Calculated properties

[LDA (VWN)] fluorite-type Al₂Cu: density of states within about 0.2 eV of the Fermi level = 0.287 states/eV per atom, mean Fermi velocity = 11.41 10⁵ m/s
[PBE+D3(BJ)] Fe1 I2 P2 Ta1 (P6̄m2), +0.8% biaxial strain in the (0001) plane: density of states within about 0.2 eV of the Fermi level = 0.639 states/eV per atom, spin polarisation near the Fermi level = -37.52 %, largest spin moment on one atom = 1.356 μB, mean in-plane stress, positive in tension = 1.202 GPa
[vdW-DF2] Al3 Co1 Pt1 Rh1 (P4mm): density of states within about 0.2 eV of the Fermi level = 0.390 states/eV per atom, spin polarisation near the Fermi level = 23.14 %, largest spin moment on one atom = 0.739 μB
[r²SCAN] C1 Cr2 N1 (R3̄m), no spin: density of states within about 0.2 eV of the Fermi level = 1.429 states/eV per atom, mean Fermi velocity = 2.062 10⁵ m/s
[GGA-PBE] Sb2 Sn3 (Pn3̄m), +1% biaxial strain in the (001) plane (remark: doubtful: the k-mesh, or the interpolation on it, may be too coarse): density of states within about 0.2 eV of the Fermi level = 0.322 states/eV per atom
[PW91] Cr1 N1 (P6̄m2): density of states within about 0.2 eV of the Fermi level = 0.713 states/eV per atom, mean Fermi velocity = 3.284 10⁵ m/s
[GGA-PBE] white tin (Sn), +2% biaxial strain in the (001) plane: density of states within about 0.2 eV of the Fermi level = 0.484 states/eV per atom, mean Fermi velocity = 12.64 10⁵ m/s
[GGA-PBE] PdNi3Ge4 (Pm), at 6 GPa: density of states within about 0.2 eV of the Fermi level = 0.321 states/eV per atom
[GGA-PBEsol] Mo1 N2 W1 (P4/mmm): density of states within about 0.2 eV of the Fermi level = 0.747 states/eV per atom, mean Fermi velocity = 5.374 10⁵ m/s
[PBE+D3(BJ)] CaZn2 (P6/mmm), -2% biaxial strain in the (0001) plane: density of states within about 0.2 eV of the Fermi level = 0.658 states/eV per atom, mean Fermi velocity = 6.645 10⁵ m/s
[RPBE] SrHg2PAs (P4mm) (remark: doubtful): density of states within about 0.2 eV of the Fermi level = 0.064 states/eV per atom
[vdW-DF-cx] C4 Ti2 V1 Zr1 (Pmmm), -3.6% biaxial strain in the (001) plane: density of states within about 0.2 eV of the Fermi level = 0.297 states/eV per atom, energy relative to the unstrained cell = 51.47 meV/atom, mean in-plane stress, positive in tension = -23.40 GPa
[GGA-PBEsol] Co1 Ni3 (Cmmm), -2% biaxial strain in the (001) plane: density of states within about 0.2 eV of the Fermi level = 1.331 states/eV per atom, mean Fermi velocity = 2.524 10⁵ m/s, spin polarisation near the Fermi level = -77.55 %, largest spin moment on one atom = 1.730 μB, energy relative to the unstrained cell = 13.16 meV/atom, mean in-plane stress, positive in tension = -9.799 GPa; vs experiment: unstrained Co1 Ni3 (alloy, Fm-3m): ordered moment = 1.9 μB (for Co, neutron diffuse scattering)
[GGA-PBEsol] C54 TiSi2 (Fddd), at 8 GPa: density of states within about 0.2 eV of the Fermi level = 0.351 states/eV per atom
[GGA-PBE] Hf3 Zr1 (Pmm2): density of states within about 0.2 eV of the Fermi level = 0.816 states/eV per atom, mean Fermi velocity = 3.312 10⁵ m/s
[GGA-PBEsol] Ga1 Hg1 (Aem2) (remark: doubtful): density of states within about 0.2 eV of the Fermi level = 0.334 states/eV per atom